{"compound": "orthorhombic Li₂MnBr₄", "space_group": "Cmmm, no. 65", "method": "DFT-PBEsol", "lattice constant a [Å]": 7.691, "lattice constant b [Å]": 10.87, "lattice constant c [Å]": 3.813, "density [g/cm³]": 4.045, "mean distance to the nearest neighbour [Å]": 2.669, "mean distance from Br to its 4 nearest neighbours [Å]": 2.691, "measured": "a = 7.778, b = 11.066, c = 3.882 Å (neutron powder diffraction, on the paper's own axes)"}